First-principles data

Q: What does HISS give for orthorhombic CuGeO3 [Pmma, No. 51] (remark: not the ground state)?
A: The theoretical largest Eg near the Fermi energy is 4.351 eV, the theoretical electronic gap between occupied and empty levels is 4.351 eV and the max. atomic spin moment ms is 0.800 Bohr magnetons.
When CuGeO3 (Pmma) is measured, the band gap is 3.5 eV (orthorhombic chain germanate, optical absorption).

Q: What does HSE06 give for the (010) surface of Ge9C [Cm] (7.7 Å film)?
A: The theoretical Eg is 0.4 eV.

Task: estimate the mBEEF result for the (11-20) surface of BaMgPdAl [R3m] (11.2 Å film).
Answer: electron work function 3.0 eV

Q: What does PBEsol give for the (100) surface of Pt2CuZn [I4/mmm] (9.9 Å film)?
A: The near-Fermi-level density of states (DOS, window half-width ≈ 0.2 eV) is 0.353 states/eV per atom.

Q: What does HSE06 give for the L12 TaIr3(311) surface [Pm-3m, No. 221] (thickness t = 5.9 Å) (remark: doubtful: it includes the strain energy of another functional's geometry)?
A: The surface formation energy is 3.8 J/m².

Q: What does PBEsol give for the intermetallic WNi8(001) surface [I4/mmm, No. 139] (thickness t = 7.1 Å)?
A: The surface formation energy is 2.9 J/m².

Task: estimate the AM05 result for the (110) surface of Sr2HgGe [Fm-3m] (13.6 Å film).
Answer: electron work function 2.1 eV

Task: estimate the PBEsol result for Ti2GeO6 [C2/c].
Answer: cell parameter a 11.53 Å, cell parameter along the b axis 12.28 Å, lattice parameter c 5.899 Å, theoretical density 2.444 g/cm^3, mean nearest-neighbour (NN) spacing 1.768 Å and conventional-cell β 120.7 degrees

Q: What does HSEsol give for the (010) surface of SrRhBi [P21/m] (6.8 Å film)?
A: The electron work function is 3.4 eV.

Task: estimate the r²SCAN result for B substituting for N in Sc3AlN2 [P63/mmc] (1 in 16).
Answer: cell parameter a 3.213 Å, lattice parameter c 19.80 Å, average nearest-neighbor distance at the 6-coordinate dopant site 2.290 Å and relative change in volume per atom 1.526 %

Q: What does r²SCAN give for Ga_Sn in intermetallic Hf6MnSn2 [P-62m, No. 189] (1 out of 6)?
A: The cell parameter a is 7.948 Å, the lattice parameter c is 3.366 Å, the average nearest-neighbor distance at the 11-coordinate dopant site is 3.033 Å and the relative change in volume per atom is -1.144 %.

Task: estimate the HSE06 result for a (001)-oriented surface of TiIrGe (titanium iridium germanide) [Pnma, No. 62] (thickness t = 3.7 Å).
Answer: electron work function 3.5 eV

Q: What does PBEsol give for La6InAu11Ag3Ga9 [C222, No. 21]?
A: The cell parameter a is 6.210 Å, the cell parameter along the b axis is 19.13 Å and the lattice parameter c is 10.55 Å.

Task: estimate the r2SCAN+D3(BJ) result for InAl4PSb4 [I-4, No. 82].
Answer: orientationally averaged effective hole mass (harmonic average) 0.238 m0

Task: estimate the HSE06 result for a neutral Na vacancy (site 1 of 2) in Na2CdMnCl6 [R3] (30-atom cell).
Answer: theoretical largest Eg near the Fermi energy 3.553 eV, theoretical electronic gap between occupied and empty levels 0.000 eV, M_tot per cell 14 Bohr magnetons and max. atomic spin moment ms 4.566 Bohr magnetons

Q: What does r²SCAN give for neutral Ag_Pd in intermetallic La3Pd2Ag [R-3c, No. 167] (24-atom supercell, referenced to the pure elements)?
A: The defect formation enthalpy ΔHf is 1.3 eV.

Task: estimate the r²SCAN result for a neutral Ca-on-Pt antisite (4-fold site) in Ca2Pt3CuGa4 [P-4m2] (30-atom cell).
Answer: near-Fermi-level density of states (DOS, window half-width ≈ 0.4 eV) 0.462 states/eV per atom

Q: What does PBEsol give for the A-La2O3(10-11) surface (thickness t = 11.8 Å)?
A: The surface formation energy is 1.3 J/m².

Q: What does HSE06 give for Ca3MgF8 [Immm]?
A: The elastic Debye temperature θD is 419.2 K.

Q: What does HSE06 give for the intermetallic Pt3Cu4(100) surface [I4/mmm, No. 139] (thickness t = 4.1 Å) (remark: doubtful: it includes the strain energy of another functional's geometry)?
A: The surface formation energy is 1.8 J/m².

Task: estimate the MACE-MPA-0 (machine-learned potential) result for Pd5PbSb (palladium lead antimonide) [P4/mmm, No. 123].
Answer: V/N 18 Å³/atom

Q: What does HSE06 give for the intermetallic MgPdGa(010) surface [Pnma, No. 62] (thickness t = 8.3 Å) (remark: doubtful)?
A: The near-Fermi-level density of states (DOS, window half-width ≈ 0.2 eV) is 0.259 states/eV per atom.

Task: estimate the HISS result for In_Al (site 2 of 3) in intermetallic RuCo2Ni3Al6 [P2/m, No. 10] (doped with 16.7% indium).
Answer: near-Fermi-level density of states (DOS, window half-width ≈ 0.4 eV) 0.227 states/eV per atom, spin polarization near EF 3.97 %, M_tot per cell 2.701 Bohr magnetons and max. atomic spin moment ms 1.545 Bohr magnetons

Task: estimate the PBEsol result for Ca2Mn2CuNiAs4 [I212121, No. 24].
Answer: near-Fermi-level density of states (DOS, window half-width ≈ 0.4 eV) 0.657 states/eV per atom, spin polarization near EF -30.48 %, max. atomic spin moment ms 3.171 Bohr magnetons and energy of mixing ΔE_mix (reference states: Ca2Cu3NiAs4 and Ca2Mn3NiAs4, both in space group P-4m2) -24.26 meV per atom